DFT-PBEsol gives defect chalcopyrite HgGa2S4 a V/N of 22.2 Å³/atom. Experimentally, it has a volume of 22.21 Å³/atom (diffraction). rev-vdW-DF2 predicts that ordered SnSe0.5Te0.5 [Pmn2_1] (constrained to the Ge2SeTe lattice) has a DOS within ~0.2 eV of E_F of 0.076 states/eV per atom. DFT-PBE gives LaYO3 [P3m1] (+2.4% (0001) biaxial strain) a static relative permittivity of 27.6. In experiments on LaYO3 (Pnma), the static permittivity is 29 (film, La2O3 and Y2O3 combined 1:1). DFT-r2SCAN predicts that Ga3Al4NAs6 [R3m] has a formation energy of -0.46 eV per atom. EAM (force field) predicts that CoCuAl [Imma] has a Voigt–Reuss–Hill shear modulus of 46.27 GPa, an E_VRH of 123.0 GPa, a Poisson's ratio ν_H in the Hill approximation of 0.330, a polycrystalline P-wave velocity of 5.500 km s⁻¹, a polycrystalline shear wave velocity of 2.773 km s⁻¹ and an elastic Debye temperature θ_D of 386.4 K. PET-OMAD-S (machine-learned potential) gives Na4AgTl3 [P-4m2] a formation energy of -0.09 eV per atom. rSCAN predicts that ordered Si3.5Ge0.5C3 [R3m] (external pressure of 8 GPa) has a calculated electronic band gap of 0.00 eV. DFT-PBE predicts that ordered Sn0.6Si0.4 [R3m] (remark: doubtful) has a DOS within ~0.2 eV of E_F of 0.056 states/eV per atom. DFT-PBE gives Bi2PbHfO6 [R-3] (at 3 GPa) a directional harmonic mean hole mass ⟨1/m_h*⟩⁻¹ of 1.401 m0. DFT (LDA) predicts that YTiO3 [R3c] has a calculated density of 5.404 g/cm3, an average nearest-neighbour interatomic distance of 2.020 Å, a unit-cell edge length a of 5.389 Å, a cell parameter along the c axis of 13.55 Å and an average Y-site bond length (6 nearest neighbors) of 2.280 Å. MACE-MPA-0 (machine-learned potential) predicts that breithauptite (NiSb) [P63/mmc] (started as P63/mmc) has a V/N of 17.7 Å³/atom. Experiment gives NiSb (P63/mmc) a volume of 17.28 Å³/atom (diffraction). PBE+U predicts that Ba2MnNbO6 [I4/mmm] has a V/N of 13.9 Å³/atom.